Calculated properties

| formula | symmetry | lab value | method | result |
|---|---|---|---|---|
| NiAu2AlO6 | C2/c | - | r²SCAN+U shifted to the HSE06 gap | computed E_onset − Eg 0.04 eV; direct optical absorption onset E_onset at 10 μm⁻¹ 2.59 eV; direct absorption coefficient at 589 nm 0.00 per μm; theoretical maximum power conversion efficiency of a 0.5 μm thick solar cell from direct absorption 15.3 % |
| C12H10CoN8 | P-1, #2 | - | r²SCAN+rVV10 | C–H nearest-neighbor distance 1.08 Å; N–N nearest-neighbor distance 1.15 Å; C–N nearest-neighbor distance 1.34 Å; Co–N nearest-neighbor distance 2.08 Å |
| Sc-Rh-In compound Sc5Rh6In | Cmmm, #65 | - | r2SCAN | reflectivity for light of wavelength 450 nm 31 %; reflectivity for light of wavelength 550 nm 45 %; reflectivity for light of wavelength 633 nm 54 %; reflectivity for light of wavelength 650 nm 56 % |
| yttrium scandium nitride YSc5N6 | C2/m, #12 | - | r2SCAN | C46 -10.8 GPa |
| Ba5Ga5Bi | P-6m2 | - | r2SCAN | Fermi-level DOS including spin-orbit effects 0.23 per eV per atom |
| sodium nickel neptunium sulfide NaNiNpS3 | Cmcm, #63 | - | r2SCAN | average Na Bader charge 0.89 e; average Ni Bader charge 0.48 e; average Np Bader charge 1.92 e; average S Bader charge -1.09 e |
| barium bromosilicate | C2/c, #15 | - | r²SCAN+rVV10 | average electron effective mass 0.61 m0 |
| lanthanum iridium palladium germanide La2IrPd3Ge4 | P4mm, #99 | - | r2SCAN | Fermi-level DOS including spin-orbit effects 0.54 per eV per atom |
| barium manganese selenide BaMnSe3 | P21/m, #11 | - | r²SCAN+rVV10 | plasma energy 1.33 eV; root mean square (RMS) electron velocity on the Fermi surface 2.42 ×10⁵ m/s; λ × ρ0 73.4 ×10⁻¹⁶ Ω m²; smallest principal plasma frequency 1.21 eV; maximum plasma frequency 1.45 eV; resistivity scaling figure of merit ρλ for the best axis 60.5 ×10⁻¹⁶ Ω m² |
| tritellurium dichloride | P21/c, #14 | formation enthalpy = -154.14 kJ/mol (298.15 K, e.m.f.) | r²SCAN+rVV10 | E_form -0.42 eV atom⁻¹ |
| copper tin fluoride Cu2SnF8 | C2/m, #12 | - | r2SCAN | bulk elastic modulus 59 GPa |
| ZrNi2B2 | I4/mmm | - | r2SCAN | absorption cross section per unit volume of a small sphere in water from 400 to 700 nm 21 μm²/μm³; absorption cross section per unit volume of a small sphere in water from 700 to 1350 nm 4.2 μm²/μm³ |
| MnNiCuZn | F-43m | - | r2SCAN | CIELAB lightness 77; CIELAB a* 0.00; yellowness (b*) 2; CIE 1976 a,b chroma 2 |
| RaAtF | P4/nmm, #129 | - | r²SCAN shifted to the HSE06 gap + SOC | direct optical absorption onset E_onset at 1 μm⁻¹ 3.40 eV; computed E_onset − Eg 0.14 eV; direct optical absorption onset E_onset at 10 μm⁻¹ 4.52 eV; direct absorption coefficient at 589 nm 0.00 per μm; theoretical maximum power conversion efficiency of a 0.5 μm thick solar cell from direct absorption 1.9 % |
| Bi2O2ICl | P4mm, #99 | Bi2O2ICl (alloy, P4/nmm): band gap = 1.86 eV (optical absorption edge) | HSE06 | computed Eg 2.34 eV |
| Sc-Zn-Sn compound Sc4Zn3Sn | R-3m, #166 | - | r2SCAN | plasma energy 2.57 eV; root mean square (RMS) electron velocity on the Fermi surface 2.65 ×10⁵ m/s; λ × ρ0 22.6 ×10⁻¹⁶ Ω m²; smallest principal plasma frequency 2.04 eV; maximum plasma frequency 2.80 eV; resistivity scaling figure of merit ρλ for the best axis 19.6 ×10⁻¹⁶ Ω m² |
| barium titanium phosphide Ba3TiP3 | Cmce, #64 | - | r²SCAN+rVV10 | average Ba Bader charge 1.29 e; average Ti Bader charge 1.42 e; average P Bader charge -1.76 e |
| La2CuAl3 | Fmmm | - | r2SCAN | ρ × λ (worst axis) 26.4 ×10⁻¹⁶ Ω m² |
| Sc-Ni-Zn compound ScNiZn | Pnma, #62 | - | r2SCAN | DOS at the Fermi level 0.49 per eV per atom |
| La-Fe-Au compound La4FeAu | C2/c, #15 | - | r2SCAN | iron site moment 2.33 Bohr magnetons |
| Sr3In2 | C2/c | - | r2SCAN | reflectivity for light of wavelength 450 nm 44 %; reflectivity for light of wavelength 550 nm 52 %; reflectivity for light of wavelength 633 nm 57 %; reflectivity for light of wavelength 650 nm 57 % |
| scandium cobalt nickel phosphide ScCoNiP2 | I-4m2, #119 | - | r2SCAN | magnetic moment per atom 0.00 μ_B/atom |
| Ag-Zn-Al compound Ag4Zn15Al | P4/mmm, #123 | - | r2SCAN | bare conduction-electron plasma energy Ep 8.06 eV; minimum unscreened plasma energy over polarizations 7.04 eV; lowest plasmon frequency 11.40 eV; quasi-static Q_LSPR (−ε1/ε2) at 633 nm 2.3; solar absorptivity of the opaque material 13 %; visible light transmission (VLT) through a 10 nm film 21 % |
| FeTi4(PO4)6 | P-1, #2 | - | r²SCAN+U shifted to the HSE06 gap | long-wavelength refractive index 1.87; clamped-ion dielectric permittivity ε(∞) 3.49; optical constant n at 589 nm 1.93; Δn (long-wavelength limit) 0.009; birefringence at 589 nm 0.011; Abbe number 17 |